DFT results

1. La2YO3 (P-3m1), (10-12) surface: r2SCAN adsorption energy of whole NH3 in r2SCAN -0.99 eV
2. Cu₃SnP₇ (P2₁/m): HSE06 complexity factor of the holes in HSE06 2.4, hole mass in HSE06, in the lightest direction 0.30 mₑ, hole mass in HSE06, in the heaviest direction 1.06 mₑ, least vertical distance from the holes' band to the next, near its edge, in HSE06 0.22 eV, assured complexity factor of the holes in HSE06 2.4, assured density-of-states mass of the holes in HSE06 1.02 mₑ
3. SmZrPt₆(1 1 2) surface (P4/mmm): r2SCAN work function 4.65 eV
4. Y₄GaTe₃ (Cmmm): r2SCAN bulk modulus 60 GPa
5. CaZnSi(10-13) surface (P-6m2): r2SCAN surface energy 1.14 J/m²
6. Mg₅Zn₆ (P3m1): r2SCAN bulk modulus 63 GPa
7. La₃AgSnSe₇ (P6₃): HSE06 volume 26.9 Å³ per atom
8. Sc₂In₄O₉ (P-3c1): r2SCAN electronic permittivity by r2SCAN 4.33
9. alpha-CoSn₃: r2SCAN shear modulus 47 GPa, Young's modulus 108 GPa [experiment: CoSn3 (phase not stated): Young's modulus 98 GPa]
10. Ca8InCr7F40 (P-1): r2SCAN+U (remark: the magnetic order is undecided) largest atomic moment 2.38 μB, magnetisation 0.04 T, lead of parallel spins over the best other order -1 meV per magnetic atom
11. YAg₁₆Ga₁₅Te₈S₂₄ (P1): r2SCANh formation energy -0.62 eV per atom
12. orthorhombic magnesium germanium nitride (Pna2₁): r2SCAN calculated least direct gap 3.29 eV [experiment: MgGeN2 (Pna21): band gap 4.28 eV (film, optical transmittance)]
13. BiGeTe3 (R-3): G0W0 with spin-orbit coupling calculated band gap 0.44 eV
14. NdCo₉Ga₄(1 1 0) surface (I4/mcm): r2SCAN work function 3.81 eV
15. Zr₆CuBi₂ (P-62m): r2SCAN bulk modulus 110 GPa
16. Zn₃Se₂S (Cc): r2SCAN+rVV10 density 5.00 g/cm³, energy above competing phases 5 meV/atom, cohesive energy 3.13 eV/atom
17. Ca₂Ti₃O₈ (C2/m): HSE06 (on a learned potential's structures, which DFT didn't relax again where its forces were small, with any size correction from that potential's own relaxations, and in HSE06's lattice) (remark: here with no correction for the supercell's size) migration barrier for interstitial Cu along the easiest path, by HSE06 0.577 eV
18. CaCdO₂ (R-3m): HSE06 complexity factor of the electrons in HSE06 1, electron mass in HSE06, in the lightest direction 0.32 mₑ, electron mass in HSE06, in the heaviest direction 0.32 mₑ, assured complexity factor of the electrons in HSE06 1, assured density-of-states mass of the electrons in HSE06 0.31 mₑ, least vertical distance from the electrons' band to the next, near its edge, in HSE06, up to 5 eV 4.23 eV
19. Zr5Ti7O24 (Pc): evGW0 calculated band gap 5.43 eV
20. Ba₄BiS₂(0 1 0) surface (Cmcm): r2SCAN+rVV10 surface energy 0.60 J/m²
21. ordered Sn₀.₂₅Ge₀.₇₅O₂ (Immm), substitutional Ga on the Sn site (GaSn): the study of a defect (r2SCAN, against HSE06's band edges, with one trapped carrier's self-interaction removed) defect's formation energy in mid-gap, under the growth that favours it 0.42 eV
22. MAX-phase Zr₂InN(10-10) surface: the study of adsorption in HSE06 (starting from r2SCAN's structures) adsorption energy of H by HSE06 -0.714 eV
23. Cd2SeS (P-4m2): HSE06 calculated band gap 1.76 eV
24. CaPb₂₃O₂₄ (Amm2): HSE06+D3 volume 19.0 Å³ per atom
25. LaSn₅ (P4/mmm): r2SCAN+rVV10 shear modulus 20 GPa, Young's modulus 53 GPa
26. beta-tin tetraborate: DD-RSH-CAM with spin-orbit coupling calculated band gap 5.84 eV
27. Ba₃Ti₃O₆(BO₃)₂(10-11) surface (P-62m): r2SCAN (remark: may be polar) surface energy 1.22 J/m²
28. Gd₄Mo₄O₁₁ (Pbam): r2SCAN volume 13.0 Å³ per atom [experiment: volume 12.93 Å³/atom (293 K, diffraction)]
29. Nb₃Si (I-4), C interstitial defect (Cᵢ): r2SCAN binding energy of one added C atom 0.29 eV, volume that one added C atom takes up 6.3 Å³, change of the cell's net moment with one C atom added 0.00 μB
30. Cr₅Se₈ (C2/m): r2SCAN+rVV10 density 5.67 g/cm³, energy above competing phases 21 meV/atom, cohesive energy 3.89 eV/atom, states at Fermi level 0.30 per eV per atom
31. Ba₃NiRuIrO₉ (P-3m1): r2SCAN volume 13.5 Å³ per atom
32. Fe5GaAl2 (I4/mmm): r2SCAN net magnetic moment 0.00 μB per atom